Computed values

[DFT-r2SCAN] Pd4AuIn (C2/m), -1.6% biaxial strain in the (001) plane: mean atomic volume = 16.0 Å^3/atom
[DFT-PBEsol] MgBe2Zn2S5 (R3m), -3% biaxial strain in the (10-10) plane, other dimensions held: theoretical smallest direct gap = 2.975 eV
[DFT-PBEsol] Na2MgCl2Br2 (Cmmm): crystallographic density Dx = 2.788 g/cm³, mean nearest-neighbor separation = 2.643 Å, a-axis lattice constant = 7.892 Å, b-axis length = 11.73 Å, unit cell dimension c = 3.874 Å, mean distance between the sodium site and the 6 closest atoms = 2.843 Å
[DFT-PBEsol] GaInO3 (P2/m) (remark: doubtful): direction-averaged hole mass mh (harmonic mean) = 1.851 mₑ
[DFT-PBEsol] Pt3Al (I4/mcm): formation energy = -0.71 eV/atom [experiment: Pt3Al (P4/mbm): formation enthalpy = -280 kJ/mol (quoted from the de Boer 1988 and Pretorius 1991 compilations)]
[HSE06+D3(BJ)] C32H30O8S2 (P-1), at 0.5 GPa (remark: doubtful: the cell isn't fully relaxed): theoretical VBM–CBM gap = 1.25 eV
[DFT-HSE06] Zr3TiO8 (P-43m), at 2.5 GPa: theoretical smallest direct gap = 5.241 eV
[DFT-r2SCAN] BaNb6O16 (Amm2) (remark: doubtful): electron band mass = 0.70 mₑ
[DFT-PBEsol] CdAl2Te4 (P-42m): mean atomic volume = 31.7 Å^3/atom
[OFR2] CuNi2AuIn2 (Cmmm), at the lattice parameters of PdNi2AuIn2: DOS near EF (about ±0.2 eV) = 0.597 states/eV per atom
[SevenNet-0 (machine-learned potential)] MoCu3S4 (P-43m): mean atomic volume = 20.3 Å^3/atom
[rVV10] USiS (P4/nmm): formation energy = -1.07 eV/atom
[SOGGA11] CaMgGe (P-62m), +2.4% uniaxial strain parallel to [0001]: mean atomic volume = 25.3 Å^3/atom
[DFT-r2SCAN] Co2AlSi2 (P-3m1): a-axis lattice constant = 3.893 Å, unit cell dimension c = 4.583 Å, crystallographic density Dx = 5.548 g/cm³, mean nearest-neighbor separation = 2.271 Å
[DFT (LDA)] NbPt2Al5 (I4/mmm) (remark: doubtful: it includes the strain energy of another functional's geometry): formation energy = -0.65 eV/atom
[DFT-r2SCAN] Eu2Pt6Si (C2/m): theoretical VBM–CBM gap = 0.00 eV
[DFT-r2SCAN] Sc2NiC4 (Ibam): formation energy = -0.43 eV/atom
[TM] Zn6SnSSe6 (R3m) (remark: doubtful: it includes the strain energy of another functional's geometry): formation energy = -0.37 eV/atom
[RPA@r2SCAN] Ti3MoAl2 (P-3m1): formation energy = -0.38 eV/atom
[DFT-r2SCAN] W3Ga (Pm-3n): crystallographic density Dx = 16.79 g/cm³, mean nearest-neighbor separation = 2.559 Å, a-axis lattice constant = 4.972 Å, mean distance between the tungsten site and the 14 closest atoms = 2.889 Å
[DFT-r2SCAN] hcp Pd (P63/mmc): theoretical VBM–CBM gap = 0.00 eV [experiment: Pd (phase not stated): band gap = 0 eV (a metal, no gap)]
[BLYP] AgCuCdSiS4 (I-4): formation energy = -0.52 eV/atom
[DFT-r2SCAN] Ag3In (I4/mmm), -0.8% uniaxial strain parallel to [001]: mean strain normal to the load axis = 0.343 %
[mBEEF] Y2TiPd6 (P6/mmm): electron spin polarization in an energy window around EF = 23.31 %